Computed values

We ran PET-MAD-S 1.6 (machine-learned potential) on trigonal Si3Ge2Sn [P3m1] (remark: without LO-TO splitting) and found that its highest zone-center phonon frequency is 477 cm-1.
When trigonal ordered Ga0.5Al0.5As [P3m1] is calculated with AM05, the energy relative to the Cm structure is 0.23 meV/atom.
When hexagonal LCO [P63mc] is calculated with PET-OMat-S (machine-learned potential), the volume is 8.2 Å³/atom. When LiCoO2 (R-3m) is measured, the volume is 8.06 Å³/atom (diffraction).
We ran PBE+D3 on rhombohedral CuAlAsI [R3m] (in the CuAlAsBr lattice) and found that its density of states within about 0.2 eV of the Fermi level is 0.337 states/eV per atom and its mean Fermi velocity is 7.844 10⁵ m/s.
We ran vdW-DF-C09 on a sheet of NbPtS4 (under an in-plane biaxial strain of +1.2%) and found that its energy relative to the unstrained cell is 2.020 meV/atom and its mean in-plane stress, positive in tension is 0.882 N/m.
We ran GGA-PBEsol on L12 Ni3Fe and found that its bulk modulus is 224 GPa.
When SrCaTiSnO6 [I-4] is calculated with GGA-PBE, the formation energy is -2.67 eV/atom.
When trigonal vanadium disulfide [P-3m1] (biaxially strained by +2.4% in the (0001) plane) is calculated with PBE+D3(BJ) (remark: without LO-TO splitting), the highest zone-center phonon frequency is 423 cm-1. When unstrained VS2 (P-3m1) is measured, the highest zone-centre phonon is 390 cm⁻¹ (powder, 5 K, far-infrared absorption in a CsI pellet).
We ran GGA-PBEsol on cubic ordered Ba0.5Sr0.5Hf0.5Zr0.5O3 [F-43m] and found that its formation energy is -3.41 eV/atom.
When rock-salt zinc(II) oxide is calculated with SevenNet-0+D3(BJ) (machine-learned potential), the volume is 10.0 Å³/atom. When ZnO (P63mc) is measured, the volume is 11.90 Å³/atom (298 K, diffraction).
When trigonal ordered HgS0.5Te0.5 [P3m1] is calculated with revPBE+D3, the volume is 29.9 Å³/atom.
We ran GGA-PBE on tiemannite (mercuric selenide) (biaxially strained by -1.2% in the (111) plane) and found that its lowest optical phonon at the zone centre (negative if imaginary) is 113.4 cm⁻¹.